DFT results

orthorhombic Pt2AgB [Cmmm]; DFT-HSE06; ΔEf -0.12 eV atom⁻¹
orthorhombic Zr4PbGe [Imma]; DFT-r2SCAN; frequency of the lowest Γ-point optical mode (negative values denote imaginary frequencies) 56.04 cm⁻¹
cubic MgYCo4 [F-43m]; DFT (LDA) (remark: doubtful); ΔEf -0.17 eV atom⁻¹
monoclinic Hf5Se [C2/m], with the lattice vectors of Hf5Te; DFT-PBEsol; frequency of the lowest Γ-point optical mode (negative values denote imaginary frequencies) 49.71 cm⁻¹
rhombohedral LiRhSe2 [R-3m]; rSCAN; median optical transition energy 2.594 eV
BaCaF4 [Cmcm]; DFT-r2SCAN (remark: doubtful); harmonic average of the effective mass of holes over crystal directions 4.457 m₀
monoclinic ordered In0.5Ga0.5Se0.25S0.5Te0.25 [Cm]; HSE06+D3(BJ); bulk modulus B 35 GPa
rhombohedral Ti3Mg2 [R-3m]; DFT-r2SCAN (remark: without LO-TO splitting); highest optical phonon frequency at Γ 300 cm⁻¹
palmierite-type Ba3Nb2O8 [R-3m]; MACE-MPA-0 (machine-learned potential); volume 18.4 Å3/atom [expt.: volume = 17.29 Å³/atom (diffraction)]
tetragonal Sr5Bi2O2 [P4/mmm]; DFT-PBEsol; ΔEf -1.77 eV atom⁻¹
tetragonal Li2HgTe2 [I4/mmm]; rMGGAC; average electron effective mass 0.27 m₀
orthorhombic AlNiCu2 [Pmm2]; BLYP; electronic density of states near the Fermi level (within about 0.2 eV) 0.401 states/eV per atom; average Fermi velocity 6.267 10⁵ m/s
orthorhombic Li2HgSiSe2Te2 [Fmm2]; DFT-PBEsol; volume 26.5 Å3/atom
Al6P5As [P-4m2]; PET-MAD-S 1.6 (machine-learned potential); frequency of the lowest Γ-point optical mode (negative values denote imaginary frequencies) 81.23 cm⁻¹; Tr(κL)/3 at 300 K 56.30 W/mK; phonon thermal conductivity perpendicular to the c-axis at 300 K 66.00 W/mK; c-axis component of the lattice thermal conductivity tensor at 300 K 36.90 W/mK; isotropic average of the lattice thermal conductivity tensor at 300 K in the absence of isotopic disorder 56.30 W/mK
M'-LuTaO4 [P2/c], +2.4% biaxial strain parallel to (100); DFT-PBEsol (remark: without LO-TO splitting); highest optical phonon frequency at Γ 803 cm⁻¹
hexagonal Os2B3 [P63/mmc]; SCAN+rVV10; electronic density of states near the Fermi level (within about 0.2 eV) 0.146 states/eV per atom